First-principles data

KNbO3 in P4mm, -0.8% biaxial strain in the (001) plane | GW (G0W0@LDA) | computed band gap: 3.06 eV
CoNi₂Pd₃ in C2/m | DFT-PBEsol | density of states within about 0.2 eV of the Fermi level: 1.257 states/eV per atom | spin polarisation near the Fermi level: -75.31 % | largest spin moment on one atom: 1.917 μB
Fe3NiB2 in Fmm2 | DFT-PBEsol | longest distance from B to its first shell of neighbours: 2.145 Å
AlN₂OTa in C2/m | DFT-PBEsol | computed smallest direct gap: 1.422 eV
C₆Si₅Sn in Cm, -1% (001) biaxial strain | SevenNet-l3i5 (machine-learned potential) | volume: 11.1 Å³ per atom
Ag₃In in P-6m2 | DFT-PBEsol | formation energy: 0.03 eV per atom
Ga₈Gd₃Pt₃ in Immm | PBE+U | net magnetic moment: 1.53 μB per atom
PtS₄Ti in P2/m | r2SCAN+rVV10 | formation energy: -0.97 eV per atom
VReSe4 in P-6m2, at 3 GPa | DFT (LDA) | density of states within about 0.2 eV of the Fermi level: 0.883 states/eV per atom | largest spin moment on one atom: 0.000 μB
CuZnS2 in Pmc21 | SevenNet-l3i5 (machine-learned potential) | formation energy: -0.42 eV per atom
rutile HfO2 in P42/mnm | DFT (LDA) | shear modulus (Hill average): 109.1 GPa | Young's modulus (Hill average): 284.7 GPa | elastic constant C11: 298.1 GPa | elastic constant C12: 217.7 GPa | elastic constant C13: 168.9 GPa [lab value: HfO2 (P21/c): shear modulus 109.2 GPa (powder, sonic resonance at room temperature); HfO2 (phase not stated): Young's modulus 220 GPa]
layered α-AlLiO₂, -1.2% (0001) biaxial strain | PBEsol+D3 | computed band gap: 6.81 eV
hcp Hf in P63/mmc | TPSS | density of states within about 0.2 eV of the Fermi level: 0.777 states/eV per atom
Mg2SiSe6S, sheet, -1.5% biaxial strain in its plane | hybrid DFT (HSE06) (remark: doubtful: the cells may differ in a second way, such as a distortion that only some of them made, so their differences needn't come from the stated change) | computed smallest direct gap: 1.893 eV
Pt3SeS5, sheet | HSE06@PBE | computed smallest direct gap: 2.732 eV
NbSTe in R3m | rev-vdW-DF2 | density of states within about 0.2 eV of the Fermi level: 1.057 states/eV per atom | mean Fermi velocity: 1.943 10⁵ m/s